orthorhombic TiZr₂Ta₅Si₄ in Cmm2, [010] axis strained uniaxially by -1%
functional: r²SCAN
d_max from Si to its first coordination shell: 2.699 Å
average strain perpendicular to the loading direction: 0.252 %

cubic NdRh₃C in Pm3̄m
functional: r²SCAN
V/N: 14.9 Å³ per atom

trigonal MgMnTe₂ in P3m1
functional: PET-OMat-S+D3(BJ) (machine-learned potential)
remark: not the ground state
stiffness matrix element C44: 7.76 GPa

face-centered cubic cobalt
functional: PBEsol
V/N: 10.4 Å³ per atom
measured: volume 11.13 Å³/atom (diffraction)